Computed values

When Nb2PdS4 in C2/m is calculated with r²SCAN, the compression modulus is 92 GPa.
We ran DD-r2SCANH on Ca4N2HBr in R-3m and found that its calculated minimum direct band gap is 3.797 eV.
We ran HSE06 on SrCoGaO6 in P312 and found that its calculated band gap Eg is 0.0 eV.
When AuSb3O6 in P2/m is calculated with PBEsol (remark: doubtful: the gap is so narrow that the bands may be inverted), the mh* (harmonic average over directions) is 1.692 m0.
When Ba3Mg4Zn2Sb6 in P31m (under uniaxial strain of -0.8% in the [11-20] direction) is calculated with M06-SX, the calculated band gap Eg is 1.1 eV.
When ZrTiNi2Au2Al2 in P3m1 is calculated with PET-OMat-S (machine-learned potential), the GH is 53.45 GPa, the E_Hill is 142.0 GPa, the second-order elastic constant C11 is 221.9 GPa, the second-order elastic constant C12 is 108.8 GPa, the second-order elastic constant C13 is 91.90 GPa and the second-order elastic constant C33 is 216.3 GPa.
When Pb4GeSe2Te3 in I4mm is calculated with PBEsol, the average electron effective mass is 0.47 m0.
We ran PBEsol on Nb5Mn in Cmmm and found that its volume is 16 Å³ per atom.
We ran r²SCAN on Ti2Se3 in R-3m (remark: doubtful: it includes the strain energy of another functional's geometry) and found that its ΔHf is -1.2 eV atom⁻¹.
We ran optB88-vdW on MgPb2SnTe4 in P2/m and found that its calculated minimum direct band gap is 0.539 eV.
We ran OFR2 on V5Fe in Cmmm and found that its electronic DOS in a window of about ±0.2 eV centered on the Fermi energy is 1.029 states/eV per atom.
When NbW4Co5 in P4/mmm is calculated with r2SCAN-L, the electronic DOS in a window of about ±0.2 eV centered on the Fermi energy is 1.325 states/eV per atom.
When TaVPt8 in Cmmm (lattice fixed to that of ZrTaPt8) is calculated with HSE06 (remark: doubtful: the average over energy may be far from the value at the Fermi level itself, and can even change the other way), the electronic DOS in a window of about ±0.2 eV centered on the Fermi energy is 0.713 states/eV per atom.
We ran rMS-RPBEl on Yb2Eu2Bi2O in I4/mmm (remark: 4f levels left out) and found that its calculated band gap Eg is 0.0 eV.
When ZnAs2Te in R3m (+1% (0001) biaxial strain) is calculated with rVV10 (remark: doubtful), the average electron effective mass is 0.20 m0.
We ran revTPSS on Ni4In3Sn2Sb in P3m1 (remark: doubtful: it includes the strain energy of another functional's geometry) and found that its ΔHf is -0.2 eV atom⁻¹.
We ran r2SCAN+SOC on PuAl3 in Pm-3m (ε_biax = +4.5% in the (001) plane, all other strains zero) and found that its calculated band gap Eg is 0.0 eV.
When Pb4SnSe3Te2 in R3m (+0.75% (11-20) biaxial strain) is calculated with PET-OMat-S (machine-learned potential) (remark: doubtful: the cells may differ in a second way, such as a distortion that only some of them made, so their differences needn't come from the stated change), the strain energy per atom is 0.038 meV per atom and the mean in-plane stress σ∥ (positive = tensile) is 0.284 GPa.
We ran MS-PBEl on Cs2H2Te in C2/c (remark: doubtful) and found that its mh* (harmonic average over directions) is 2.858 m0.
When Nb2MoIr3Co6 in Pmmm (+1.2% (001) biaxial strain) is calculated with r²SCAN (remark: doubtful), the volume is 13 Å³ per atom.
When ordered ZnS0.2Te0.8 in I-4 is calculated with Stillinger-Weber (force field), the second-order elastic constant C44 is 30.35 GPa, the Poisson's ratio from the Hill-averaged bulk and shear moduli is 0.330, the longitudinal wave velocity of the polycrystalline aggregate is 4.401 km s⁻¹, the vt (polycrystal) is 2.215 km s⁻¹ and the Debye temperature from elastic constants is 248.0 K.
When HfN in P6_3/mmc (under uniaxial strain of -2.25% in the [0001] direction) is calculated with r2SCAN+rVV10, the electronic DOS in a window of about ±0.2 eV centered on the Fermi energy is 0.227 states/eV per atom, the strain energy per atom is 10.35 meV per atom and the uniaxial tensile stress (negative in compression) is -13.10 GPa.
When Ag2IrCl6 in R-3 is calculated with HSE06+D3(BJ), the calculated band gap Eg is 0.0 eV.
We ran MACE-MPA-0 (machine-learned potential) on CrRuFe2P4 in Pm and found that its GH is 99.70 GPa, its E_Hill is 253.6 GPa, its Poisson's ratio from the Hill-averaged bulk and shear moduli is 0.272, its longitudinal wave velocity of the polycrystalline aggregate is 6.861 km s⁻¹, its vt (polycrystal) is 3.842 km s⁻¹ and its Debye temperature from elastic constants is 557.0 K.
We ran PBEsol+D3(BJ) on SbSe2 in C2/m (+2% (001) biaxial strain) and found that its strain energy per atom is 7.061 meV per atom and its mean in-plane stress σ∥ (positive = tensile) is 2.288 GPa.
We ran rigid-ion Morse (force field) on andalusite (Al2SiO5) (at 16 GPa) and found that its volume is 10 Å³ per atom. Measurements on Al2SiO5 (Pnnm) at ambient pressure find a volume of 10.69 Å³/atom (diffraction).
We ran MGGAC on Ca2Pd6Ga in C2/m and found that its electronic DOS in a window of about ±0.2 eV centered on the Fermi energy is 0.317 states/eV per atom.
When Ga2Al4AsSb5 in P3m1 is calculated with GAM (remark: doubtful: the gap is so narrow that the bands may be crossed or inverted), the calculated band gap Eg is 0.1 eV.
We ran MS1 on Ba2LaTaO6 in P2_1/c (+4.5% [001]/[010] shear strain) and found that its calculated band gap Eg is 3.9 eV.
When La4Pt2Pd2As3P in C2 (-1% biaxial strain in the (001) plane) is calculated with r²SCAN, the volume is 22 Å³ per atom.
We ran AK13 on L12 Pd3Sn in Pm-3m (-3% biaxial strain in the (111) plane) and found that its calculated band gap Eg is 0.0 eV.
We ran LDA on C8H6Cl2N2 in Pca21 and found that its mh* (harmonic average over directions) is 1.715 m0.